TaGe2 in P6222 (+2.25% biaxial strain in the (0001) plane) was studied in CHGNet 0.3.0 (machine-learned potential), where its strain energy equals 9.399 meV atom⁻¹ and its mean in-plane stress σ$_{∥}$ (positive = tensile) equals 3.701 GPa. Ga$_{2}$In$_{2}$AsSb$_{3}$ in Pm, no. 6 ((100) plane strained biaxially by -2%) was studied in DFT-LDA, where its mean atomic volume equals 28.4 Å³ per atom. half-Heusler MnAuSb (using the MnPtSb cell parameters) was studied in DFT (PBEsol), where its magnetic moment equals 1.50 Bohr magnetons per atom. HfZrN$_{2}$ in P4/mmm, no. 123 was studied in BLYP (remark: without LO-TO splitting), where its maximum zone-center phonon frequency (no LO-TO splitting) equals 475 1/cm. Within HSE06@PBE, B3 AlAs is found to have a computed lowest direct bandgap of 2.805 eV. In the lab, it shows a smallest direct gap of 3.0 eV (approximate). RuAg in R-3m (on the lattice of CoAg) was studied in DFT (PBE), where its nearest-neighbor distance averaged over all atoms equals 2.713 angstrom and its ⟨d$_{NN}$⟩ (Ru site, 12-fold coordination) equals 2.743 angstrom. Si2N2O in Cmc21 was studied in PW91, where its ΔE$_{f}$ equals -1.68 eV atom⁻¹. Measurements on Si2N2O (Cmc21) find a formation enthalpy of -887.5 kJ/mol (sinoite, 298.15 K). Hf$_{2}$GeO$_{6}$ in I4/mmm, no. 139 (at 8 GPa) was studied in DFT (PBEsol), where its mean atomic volume equals 10.0 Å³ per atom. Ti$_{2}$SiO$_{6}$ in C2, no. 5 (uniaxial [001] strain of -1%) was studied in DFT (PBEsol), where its first-shell Ti bond distance (max.) equals 1.815 angstrom. Mo$_{10}$Ge$_{3}$Si$_{3}$ in Fmm2, no. 42 (uniaxial [100] strain of -2.4%) was studied in DFT (PBE), where its near-Fermi-level density of states (DOS, window half-width ≈ 0.4 eV) equals 0.674 states/eV per atom, its strain energy equals 8.818 meV atom⁻¹ and its applied uniaxial stress (σ > 0 for tension) equals -7.983 GPa. Ba$_{2}$TiSnO$_{6}$ in P4/mmm, no. 123 ((100) plane strained biaxially by +1%) was studied in DFT (PBEsol), where its computed band gap equals 2.33 eV. Ni$_{2}$CuSn in Ama2, no. 40 was studied in DFT (PBEsol), where its computed band gap equals 0.00 eV. Within r2SCAN meta-GGA, TaWRu$_{6}$ in P4/mmm, no. 123 is found to have a mean atomic volume of 14.4 Å³ per atom. Within PET-OMAD-S (machine-learned potential), SiSn in P6$_{3}$/mmc, no. 194 is found to have a mean atomic volume of 22.1 Å³ per atom. FeCoGa$_{2}$ in P4/mmm, no. 123 (uniaxial [110] strain of -1.2%) was studied in DFT (PBE), where its magnetic moment equals 0.10 Bohr magnetons per atom. Sr$_{2}$PbTiO$_{6}$ in P4mm, no. 99 was studied in DFT-LDA (remark: doubtful: it includes the strain energy of another functional's geometry), where its ΔE$_{f}$ equals -2.71 eV atom⁻¹. Within PBE+U, RbTl$_{7}$Mn$_{2}$O$_{6}$ in C2/m, no. 12 is found to have an a-axis lattice constant of 11.24 angstrom, a length of lattice vector b of 5.093 angstrom, a c lattice constant of 12.71 angstrom and a cell angle beta (conventional cell) of 100.8 deg. CoNiSi$_{4}$ in R-3m, no. 166 was studied in DFT (PBEsol), where its a-axis lattice constant equals 3.769 angstrom, its c lattice constant equals 18.48 angstrom, its density ρ equals 5.038 g/cc, its nearest-neighbor distance averaged over all atoms equals 2.289 angstrom, its shortest bond length from Ni to its first coordination sphere equals 2.321 angstrom and its first-shell Ni bond distance (max.) equals 2.346 angstrom. Within PET-OMat-S (machine-learned potential), Ni$_{3}$AgCu$_{2}$Sn$_{2}$ in Pmm2, no. 25 ((001) plane strained biaxially by +2.4%) is found to have a strain energy of 6.713 meV atom⁻¹ and a mean in-plane stress σ$_{∥}$ (positive = tensile) of 3.054 GPa. Within DFT (PBE), Mg$_{2}$CdO$_{3}$ in Immm, no. 71 ((001) plane strained biaxially by +1.5%) is found to have a computed band gap of 1.69 eV. Within r2SCAN meta-GGA, Ti4In2BO in P-3m1 is found to have a ΔE$_{f}$ of -0.96 eV atom⁻¹. Within DFT (PBEsol), In$_{3}$Ga$_{2}$AlN$_{6}$ in P3m1, no. 156 (uniaxial [11-20] strain of +3%) is found to have a mean atomic volume of 13.4 Å³ per atom. Within WC, In$_{3}$NAs$_{2}$ in Imm2, no. 44 ((001) plane strained biaxially by +2%) is found to have a strain energy of 4.531 meV atom⁻¹ and a mean in-plane stress σ$_{∥}$ (positive = tensile) of 1.506 GPa. Within r2SCAN meta-GGA, MgZn$_{2}$O$_{3}$ in P3m1, no. 156 is found to have a computed band gap of 1.69 eV. In experiments on MgZn2O3 (alloy, P63mc), the band gap is 3.99 eV (film, optical transmission). A freestanding sheet of SnBiSbTe$_{4}$ was studied in revTPSS (remark: doubtful), where its ionisation energy equals 5.16 eV. Within r2SCAN meta-GGA, A15 Cr$_{3}$Ge is found to have a computed band gap of 0.00 eV. When it is measured, the band gap is 0 eV (A15, a metal, no gap). VTaO$_{4}$ in I4$_{1}$md, no. 109 ((001) plane strained biaxially by +1%) was studied in DFT-LDA, where its near-Fermi-level density of states (DOS, window half-width ≈ 0.4 eV) equals 0.380 states/eV per atom, its spin polarisation near the Fermi level equals 83.56 % and its maximum atom-resolved spin moment equals 1.696 Bohr magnetons. Within DFT-LDA, a freestanding sheet of ZrTiSeS$_{3}$O$_{2}$ (+4% in-plane biaxial strain) is found to have a direction-averaged hole mass m$_{h}$ (harmonic mean) of 0.401 m0. In2GaAlO6 in R3 (+1% uniaxial strain along [0001]) was studied in DFT (PBEsol), where its computed lowest direct bandgap equals 2.184 eV. Within DFT (PBE), NbW$_{2}$MoSe$_{8}$ in P-6m2, no. 187 (remark: doubtful: it includes the strain energy of another functional's geometry) is found to have a ΔE$_{f}$ of -0.62 eV atom⁻¹. Ni in Fm-3m was studied in r2SCAN meta-GGA, where its c$_{12}$ equals 171.2 GPa, its c$_{44}$ equals 143.5 GPa, its maximum atom-resolved spin moment equals 0.712 Bohr magnetons, its ν (Hill average) equals 0.289, its longitudinal acoustic velocity (polycrystalline average) equals 6.220 km s⁻¹ and its transverse sound velocity v$_{t}$ of the polycrystalline aggregate equals 3.389 km s⁻¹. Experiment gives it a C12 of 147.3 GPa (fcc), a C44 of 122 GPa (single crystal, 298 K, zero magnetic field), an ordered moment of 0.6 μB (for Ni, reduced to saturation at 0 K), a Poisson's ratio of 0.3 (annealed), a longitudinal speed of sound of 5630 m/s (from measured elastic properties) and a transverse speed of sound of 3 km/s (isotropic). Within DFT (PBEsol), Mn2STe in R-3m (-1.2% uniaxial strain along [0001]) is found to have a Fermi-surface average of v$_{F}$ of 2.349 10⁵ m/s, a maximum atom-resolved spin moment of 3.652 Bohr magnetons, a strain energy of 0.588 meV atom⁻¹ and an applied uniaxial stress (σ > 0 for tension) of -0.829 GPa.